DFT results

Crystal & Space group & Case & Theory & Remark & Result & measured \\
\hline
A-La₂O₃ & - & neutral O monovacancy (4-fold site), supercell size: 30 atoms & DFT-PBE & - & calculated max. energy gap near EF 3.119 eV; calculated HOMO-LUMO gap 0.529 eV & undoped La2O3 (P-3m1): band gap 6.0 eV (indirect, approximate) \\
aluminum oxide Al₂O₃ & R3̄, No. 148 & - & PBE0@PBE & - & calculated max. energy gap near EF 8.608 eV; calculated HOMO-LUMO gap 8.608 eV & Al2O3 (phase not stated): band gap 8.8 eV (direct) \\
indium aluminum nitride InAl₃N₄ & Cm, No. 8 & neutral Al monovacancy (site 2 of 3), supercell size: 32 atoms & PBE0 & doubtful & calculated max. energy gap near EF 1.506 eV; total spin magnetic moment of the cell 1 μ_B & - \\
magnesium cadmium selenide MgCd₂Se₃ & P2₁, No. 4 & substitutional Sb impurity at the Mg site, 1 out of 4 & DFT-HSE06 & doubtful & calculated max. energy gap near EF 0.811 eV & - \\
WMoSeTe₃ & P3m1, No. 156 & - & DFT-HSE06 & - & calculated max. energy gap near EF 1.074 eV; calculated HOMO-LUMO gap 1.074 eV & - \\
B1 NaCl & - & - & DFT-PBE & - & calculated max. energy gap near EF 5.312 eV; calculated HOMO-LUMO gap 5.312 eV & band gap 8.6 eV (298 K) \\
anatase-type SnO₂ & - & - & HSE06@PBE & - & calculated max. energy gap near EF 2.921 eV; calculated HOMO-LUMO gap 2.921 eV & SnO2 (P42/mnm): band gap 3.6 eV (300 K, optical) \\
Pb₂SeTe & R3̄m, No. 166 & substitutional Cl impurity at the Se site, 1 out of 7 & DFT-PBE & - & calculated max. energy gap near EF 0.543 eV; calculated HOMO-LUMO gap 0.000 eV & undoped PbSe0.5Te0.5 (alloy, Fm-3m): band gap 0.3 eV (300 K, optical gap) \\
In2AlN3 & Cmc21 & neutral N vacancy (next to 2 Al), 24-atom cell & DFT-PBE & - & calculated max. energy gap near EF 1.153 eV; calculated HOMO-LUMO gap 0.000 eV & - \\
GeSi15 & Cm & - & HSE03 & - & calculated max. energy gap near EF 0.640 eV; calculated HOMO-LUMO gap 0.640 eV & - \\
Ca₈SCl₁₅ & Cm, No. 8 & near configuration & HSE06+D3(BJ) & - & calculated max. energy gap near EF 4.046 eV; calculated HOMO-LUMO gap 4.046 eV & - \\
SnSiS₄ & P4̄m2, No. 115 & - & rVV10 & - & calculated max. energy gap near EF 0.971 eV; calculated HOMO-LUMO gap 0.971 eV & - \\